Simulation summary

monoclinic FeAsO4 in P2_1/c
functional: r2SCAN+rVV10
maximum on-site magnetic moment: 3.79 μB
μ0M: 0.00 T
energy by which FM order is favored over the best competing order: -49 meV per magnetic atom
measured: ordered moment = 4.01 μB (for Fe, 4.2 K, time-of-flight neutron powder diffraction)

tetragonal Ti4GeBi2 in I4/mcm
functional: a learned potential, on slabs that it relaxed and DFT didn't
average surface energy of the equilibrium crystal shape from slabs relaxed with a machine-learned potential rather than DFT: 1.33 J/m2
relative area of the predominant {hkl} family on the equilibrium crystal shape (ECS), from MLIP-optimized slabs without DFT reoptimization: 41 %
equilibrium crystal shape (ECS) flatness (slabs relaxed by ML potential, not DFT): 1
elongation of the Wulff construction from slabs optimized with a machine learning interatomic potential but not with DFT: 1.16
sphericity Ψ of the Wulff construction from slabs optimized with a machine-learned interatomic potential and not with DFT: 0.94

trigonal CsY3Sc2Zr3N9 in P3m1
functional: r2SCAN+rVV10
Wulff area ratio A_{hkl}/A_total for the dominant form: 71 %
elongation of the crystal's equilibrium form: 1
degree of sphericity of the equilibrium crystal habit: 0.60
formation energy of a 5-nanometer particle: -1.764 eV/atom

LiAg23RuSb7O32 in C2, (111) surface
functional: DFT (r2SCAN)
remark: perhaps lowered by a distortion
surface energy σ: 0.82 J/m2

tetragonal SrCuZnGaS4 in I-4, P replacing S (PS)
functional: the study of a defect (r2SCAN, along one configuration coordinate)
defect Huang-Rhys factor S: 12.1
room-temperature linewidth of the acceptor emission band: 0.27 eV

inverse spinel MnGa2O4 in P4_122
functional: r2SCAN+U
atomic volume: 10.7 Å3/atom

trigonal Ba23ZnSb8(BO3)8 in P3m1, (10-12) surface
functional: DFT (r2SCAN)
remark: may be polar
surface energy σ: 0.65 J/m2

orthorhombic Cs2WO4 in Pnma, (010) surface
functional: DFT (r2SCAN)
surface energy σ: 0.23 J/m2